{"compound": "Ta5VPt2", "space_group": "P-4m2", "method": "PBEsol+DMFT", "largest lasting magnetic moment of any d shell in the paramagnetic regime [μ_B]": 0.667, "max. instantaneous d moment [μ_B]": 1.976, "quasiparticle mass enhancement factor m*/m_b": 1.174}
{"compound": "Os3O6Br5Cl", "space_group": "Fmm2", "system": "+2% [100] uniaxial strain", "method": "r2SCAN+D3(BJ)", "remark": "doubtful", "total energy per atom referenced to zero strain [meV atom⁻¹]": 3.144}
{"compound": "CdHg3Zn3Te7", "space_group": "R3m", "method": "LDA+U", "calculated VBM–CBM gap [eV]": 0.00}
{"compound": "Ag7Zn3", "space_group": "C2/m", "system": "-3% (001) biaxial strain, out-of-plane dimension fixed", "method": "r2SCAN", "mean nearest-neighbour distance [Å]": 2.705, "shortest Ag–neighbor distance in the first coordination shell [Å]": 2.673, "longest Ag–neighbour distance in the first coordination sphere [Å]": 2.904}
{"compound": "BaCdPCl", "space_group": "R3m", "method": "PBEsol", "lowest zone-centre optic mode frequency (negative when imaginary) [cm⁻¹]": 73.88, "orientationally averaged electronic relative permittivity ε_r,∞": 7.162, "mean long-wavelength refractive index": 2.676}
{"compound": "PbMoF6", "space_group": "P312", "method": "r2SCAN", "remark": "doubtful", "electron effective mass m* [mₑ]": 4.91}
{"compound": "FeWCl7", "space_group": "P1", "method": "rev-vdW-DF2", "largest single-site spin moment (m_max) [μ_B]": 3.413}
{"compound": "Ba3CaTi4O10", "space_group": "I4/mmm", "system": "on the lattice of Ba3EuTi4O10", "method": "PBEsol+DMFT", "largest lasting magnetic moment of any d shell in the paramagnetic regime [μ_B]": 0.192, "max. instantaneous d moment [μ_B]": 1.303, "quasiparticle mass enhancement factor m*/m_b": 1.340}
{"compound": "TiSe2", "space_group": "P63mc", "system": "-3% (0001) biaxial strain, out-of-plane dimension fixed", "method": "r2SCAN+rVV10", "mean density of states in a window of roughly ±0.2 eV centred on E_F [states/eV per atom]": 0.284}
{"compound": "GdCoPb5", "space_group": "P4/mmm", "system": "+2% (001) biaxial strain, out-of-plane dimension fixed", "method": "PBEsol", "net magnetization [μB per atom]": 1.11}
{"compound": "BaPbSn2O6", "space_group": "Amm2", "system": "(001)-plane biaxial strain: -1%", "method": "PBEsol", "V/N [Å³ per atom]": 13.7}
{"compound": "MnFe3Co3Pt", "space_group": "Pmm2", "method": "BEEF-vdW", "mean density of states in a window of roughly ±0.2 eV centred on E_F [states/eV per atom]": 0.840, "degree of spin polarisation around E_F [%]": -41.30, "largest single-site spin moment (m_max) [μ_B]": 2.949}
{"compound": "tetragonal CaWO4", "system": "(100)-plane biaxial strain: +1%", "method": "r2SCAN", "total energy per atom referenced to zero strain [meV atom⁻¹]": 0.838, "average in-plane stress (σ_xx + σ_yy)/2 (tensile > 0) [GPa]": 1.332}
{"compound": "LaAu3O4", "space_group": "Pm-3n", "method": "TM", "formation energy per atom [eV atom⁻¹]": -0.97}
{"compound": "LaSO", "space_group": "Cmce", "system": "(010)-plane biaxial strain: -3.6%", "method": "PBEsol", "remark": "doubtful", "hole effective mass (harmonic mean over directions) [mₑ]": 1.052}
{"compound": "SnGeS2", "space_group": "P4/mmm", "method": "PBEsol", "formation energy per atom [eV atom⁻¹]": -0.33}
{"compound": "Cr4Mo3", "space_group": "C2/m", "system": "+1.5% biaxial strain in the (001) plane", "method": "r2SCAN", "V/N [Å³ per atom]": 13.5}
{"compound": "BaRu2SbP", "space_group": "I4mm", "system": "at the lattice parameters of BaRu2AsP", "method": "r2SCAN", "mean nearest-neighbour distance [Å]": 2.558, "mean Sb-site bond distance (CN = 4) [Å]": 2.557}
{"compound": "SbPS", "space_group": "P4/nmm", "method": "HSE06+D3(BJ)", "formation energy per atom [eV atom⁻¹]": 0.06}
{"compound": "Mn2CoNi9", "space_group": "P4/mmm", "method": "MEAM (force field)", "single-crystal elastic constant C44 [GPa]": 103.6, "Poisson's ratio ν_H in the Hill approximation": 0.312, "polycrystalline longitudinal elastic wave velocity v_l [km/s]": 5.762, "polycrystalline transverse sound velocity [km/s]": 3.011, "Debye temperature from elastic constants [K]": 448.4}
{"compound": "Li3LuBi2", "space_group": "P-3m1", "method": "SevenNet-0 (machine-learned potential)", "formation energy per atom [eV atom⁻¹]": -0.61}
{"compound": "Cd3STe2", "space_group": "Imm2", "method": "r2SCAN", "a-axis lattice constant [Å]": 4.486, "unit-cell parameter b [Å]": 13.46, "unit-cell edge length c [Å]": 6.291, "density [g/cm^3]": 5.458, "mean nearest-neighbour distance [Å]": 2.651, "shortest Cd–neighbor distance in the first coordination shell [Å]": 2.552}
{"compound": "Pt3Se2", "space_group": "R32", "method": "HSE06", "V/N [Å³ per atom]": 18.6}
{"compound": "Li4Ta3NbO12", "space_group": "Im-3m", "method": "HSE06", "calculated VBM–CBM gap [eV]": 3.54, "measured": "LiNb0.25Ta0.75O3 (alloy, R3c): band gap = 4.18 eV (diffuse reflectance)"}